{"formula": "Al4As3Sb", "sg": "I-42m, tetragonal", "xc": "MACE-MPA-0+D3(BJ) (machine-learned potential)", "shear modulus (Hill average) [GPa]": 32.25, "Young's modulus (Hill average) [GPa]": 85.28, "highest zone-centre vibration of the computed cell [cm⁻¹]": 352.9, "energy relative to the P-4m2 order [meV/atom]": 1.368, "Poisson's ratio (Hill average)": 0.322, "Vickers hardness (empirical estimate) [GPa]": 4.869}
{"formula": "TiRhCu2", "sg": "I4/mmm", "case": "+3% uniaxial strain along [100]", "xc": "BLYP", "volume [Å³/atom]": 14}
{"formula": "MnTiSb", "sg": "P4/nmm, tetragonal", "case": "applied [001]–[100] shear of +1.12%", "xc": "PBEsol+DMFT", "largest lasting moment of a d shell in the paramagnet [μB]": 0.307, "largest instantaneous moment of a d shell [μB]": 1.966, "mass enhancement of the quasiparticles": 1.376}
{"formula": "Zn2STe", "sg": "R3m, rhombohedral", "xc": "PBEsol", "theoretical band gap [eV]": 0.2, "experiment": "ZnS0.5Te0.5 (alloy): band gap 2.36 eV"}
{"formula": "B-tantala", "xc": "PBEsol", "hole mass (harmonic mean over directions) [m_e]": 3.869}
{"formula": "ZrRhAl5", "sg": "P4/mmm", "case": "-2.4% biaxial strain in the (100) plane, other dimensions held", "xc": "r2SCAN", "theoretical band gap [eV]": 0.0}
{"formula": "Zn6Pb2Se4Te3S", "sg": "Fmm2, orthorhombic", "xc": "WC", "theoretical smallest direct gap [eV]": 1.121}
{"formula": "InSiO3", "sg": "P-31m", "xc": "r2SCAN", "mean electron mass [m_e]": 0.35}
{"formula": "C4H10N2O2", "sg": "Pnma, orthorhombic", "case": "-0.8% (100) biaxial strain", "xc": "HSE06+D3", "lattice constant a [Å]": 9.437, "lattice constant b [Å]": 9.181, "lattice constant c [Å]": 7.749, "density [g/cm³]": 1.169, "mean distance to the nearest neighbour [Å]": 1.110, "shortest distance from O to its first shell of neighbours [Å]": 1.261, "experiment": "C4H10N2O2 (Pnma): a = 10.051, b = 9.213, c = 7.795 Å (293 K, diffraction, on the paper's own axes)"}
{"formula": "Mg3BaGe8O20", "sg": "Pm, monoclinic", "xc": "r2SCAN", "volume [Å³/atom]": 11}
{"formula": "In3Mn2", "sg": "P4/m, tetragonal", "xc": "MACE-MPA-0 (machine-learned potential)", "remark": "not the ground state", "volume [Å³/atom]": 20}
{"formula": "Ba5AgZn4", "sg": "P4/mmm", "xc": "r2SCAN", "elastic constant C33 [GPa]": 36.78, "elastic constant C44 [GPa]": 15.78, "Poisson's ratio (Hill average)": 0.257, "longitudinal speed of sound in a polycrystal [km/s]": 2.826, "transverse speed of sound in a polycrystal [km/s]": 1.617, "elastic Debye temperature [K]": 165.2}